Simulation summary

We ran HSE06+D3 on AlSF (P3m1) and found that its calculated band gap is 5.71 eV.
We ran GW (G₀W₀@r²SCAN) on NaBrF2 (P63/mmc) and found that its calculated band gap is 5.61 eV.
We ran MS1 on CaNbNO$_{2}$ (P4mm) and found that its calculated band gap is 2.27 eV. When CaNbNO2 (alloy, Pnma) is measured, the band gap is 2.0 eV.
When YScCu2 (P4/mmm) is calculated with HSEsol, the calculated band gap is 0.00 eV.
When SrCd2F6 (P-31m) is calculated with DD-RSH-CAM, the calculated band gap is 10.24 eV.
When YRu$_{2}$GaSi (I4mm) is calculated with DFT-HSE06, the calculated band gap is 0.00 eV.
We ran DFT-HSE06 on Hf$_{3}$Pt$_{2}$ (P$\bar{3}$m1) and found that its calculated band gap is 0.00 eV.
When SrO$_{2}$ (Cmcm) (+1.5% uniaxial deformation along [001]) is calculated with evGW@r²SCAN, the calculated band gap is 6.36 eV.
When Ag$_{3}$In$_{3}$Te$_{5}$Se (Cm) is calculated with DFT-HSE06, the calculated band gap is 0.00 eV.
When GaAl4P5 (I-4) (+1.6% biaxial strain in the (001) plane) is calculated with DD-RSH-CAM, the calculated band gap is 2.19 eV.
When MgSnAsSb (R3m) is calculated with HSEsol+SOC, the calculated band gap is 0.40 eV.
When Be5NbO6 (C2/m) is calculated with DFT-HSE06 (remark: doubtful: a missing or small moment may come from starting with too little spin, or none), the calculated band gap is 0.00 eV.
We ran WC on monoclinic AuKBaF6 (No. 5) (using the BaAgAuF6 cell parameters) and found that its calculated band gap is 1.50 eV.
We ran r²SCAN+rVV10 on h-BN and found that its calculated band gap is 4.74 eV. Measurements on it find a band gap of 6.4 eV (hexagonal, approximate).
When SrPb$_{5}$Te$_{6}$ (C2/m) (1.5 GPa) is calculated with M08-SO, the calculated band gap is 3.14 eV.
We ran DFT-r2SCAN on alpha-Pt$_{2}$Si (under biaxial strain of +2.4% in the (100) plane) and found that its calculated band gap is 0.00 eV.
When InGa4BAs6 (P3m1) is calculated with r²SCAN0, the calculated band gap is 0.97 eV.
We ran HISS on BiInSe$_{2}$ (R3m) (keeping the YInSe$_{2}$ lattice) and found that its calculated band gap is 0.60 eV.
We ran r²SCANh+SOC on Ra$_{2}$ScBiO$_{6}$ (Fm$\bar{3}$m) and found that its calculated band gap is 3.03 eV.
When CaRhO$_{6}$I (P312) is calculated with PBEsol+DMFT, the calculated band gap is 2.58 eV.
When Ba$_{3}$GeSe$_{5}$ (I4/mcm) is calculated with DFT (LDA), the calculated band gap is 0.76 eV.
When Na2Li2SSe (P4mm) is calculated with RS-DDH, the calculated band gap is 4.33 eV.
We ran DFT-r2SCAN on SeO2 (Fdd2) and found that its calculated band gap is 2.89 eV.
When NbO (Pm$\bar{3}$m) (+1% uniaxial deformation along [111]) is calculated with HSE12s, the calculated band gap is 0.00 eV. In experiments on unstrained NbO (Pm-3m), the band gap is 0 eV (a metal, no gap).